Aluminum on the gallium site (AlGa) (4-fold site) in inverse spinel copper(II) gallate [Imma] (1/8 substitution) was studied in DFT-HSE06, where its calculated widest gap near the Fermi level equals 3.252 eV, its calculated gap between filled and empty levels equals 3.252 eV, its net spin moment of the cell equals 4 μB and its largest spin moment on one atom equals 0.769 μB. As measured, CuGa2O4 (amorphous) has an optical gap of 3.59 eV (film, as-deposited by RF sputtering, not crystallized, Tauc plot).

Phosphorus on the gallium site (PGa) in delafossite copper gallium oxide [R$\bar{3}$m] (14.3% P doping) was studied in WC, where its calculated widest gap near the Fermi level equals 1.101 eV and its calculated gap between filled and empty levels equals 1.101 eV. When undoped CuGaO2 (R-3m) is measured, the band gap is 2.55 eV (powder, optical absorption).

Bismuth on the arsenic site (BiAs) (6-fold site) in BaAs$_{2}$O$_{6}$ [C2/c] (1/8 substitution) was studied in r2SCAN+D4, where its calculated widest gap near the Fermi level equals 2.481 eV and its calculated gap between filled and empty levels equals 2.481 eV.

Within optB88-vdW, a neutral gallium-on-indium antisite (GaIn) in GaInB$_{2}$As$_{4}$ [P1] (32 atoms per supercell) is found to have a calculated widest gap near the Fermi level of 0.241 eV and a calculated gap between filled and empty levels of 0.241 eV.